Simulation summary

When elpasolite Cs2NaScF6 is calculated with HSE06, the calculated band gap is 9.5 eV.
When a (0001) slab of β-silicon nitride (space group P6_3/m) (4.4 Å thick layer) is calculated with HSE06@PBE, the calculated band gap is 2.6 eV. Experiment gives bulk Si3N4 (amorphous) a band gap of 5.0 eV (approximate value).
We ran optB88-vdW on CuAgZn4In2Se8 (space group Amm2) and found that its calculated band gap is 0.3 eV.
When the (0001) surface of alpha-quartz GeO2 (space group P3221) (5.8 Å film) is calculated with HSE06, the calculated band gap is 3.5 eV. Experimentally, bulk GeO2 (hexagonal, quartz type, P3121) has a band gap of 6.6 eV.
We ran WC on PtAl (space group P4/mmm) and found that its calculated band gap is 0.0 eV. When PtAl (cubic chiral B20 (FeSi type), P213) is measured, the band gap is 0 eV (metallic, no gap).
When a (001) slab of CoCrSi2 (space group P2_1) (9.1 Å thick layer) is calculated with PBE, the calculated band gap is 0.0 eV.
We ran GW (G0W0 from PBE) on InAlP2 (space group Cm) and found that its calculated band gap is 2.2 eV. Experimentally, Al0.5In0.5P (alloy, F-43m) has a smallest direct gap of 2.61 eV (film, 6e+17 carriers per cm³, p-type cladding layer in laser structure, photoreflectance).
When a (100) slab of RuPtGeSi (space group P2_1) (9.6 Å thick layer) is calculated with LAK, the calculated band gap is 0.0 eV.
We ran revTPSS on SnGeO4 (space group F222) and found that its calculated band gap is 1.3 eV.
We ran LAK on a (100) film of Mg5ZnO6 (about 13 Å thick, with Sn for the outermost Mg) and found that its calculated band gap is 2.1 eV.
We ran HSE06@PBE on a (11-20) slab of zinc silicon nitride (space group R3m) (9.2 Å thick layer) and found that its calculated band gap is 2.6 eV.
When In4GaAlN6 (space group Cm) is calculated with PBEsol, the calculated band gap is 0.6 eV.
We ran PBEsol+D3 on a (10-10) slab of 4H-silicon carbide (slab thickness 10.7 Å, H-passivated) and found that its calculated band gap is 2.5 eV. In the lab, bulk SiC (4H, P63mc) shows a band gap of 3.26 eV (indirect).
We ran PW91 on YAlIn2N4 (space group R-3m) and found that its calculated band gap is 1.1 eV.
We ran HSE06 on vacancy-ordered double perovskite cesium hexachlorotitanate and found that its calculated band gap is 3.6 eV. When Cs2TiCl6 (Fm-3m) is measured, the optical gap is 2.54 eV (film, optical absorption onset).
When CdCl2 (space group R-3m) is calculated with vdW-DF-cx, the calculated band gap is 3.5 eV. In experiments on it, the band gap is 6.4 eV (single crystal, near-normal-incidence reflectance).